First-principles data

* proustite (silver thioarsenite): r²SCAN E_form -0.2 eV per atom [experimental value: formation enthalpy -111.3 kJ/mol (powder, 298 K, high-temperature reaction calorimetry)]
* AlSiSe in R-3m, at 600 K: r²SCAN+rVV10 wavenumber below which vibrational modes carry 50% of the heat current 67 cm-1, wavenumber below which vibrational modes carry 90% of the heat current 165 cm-1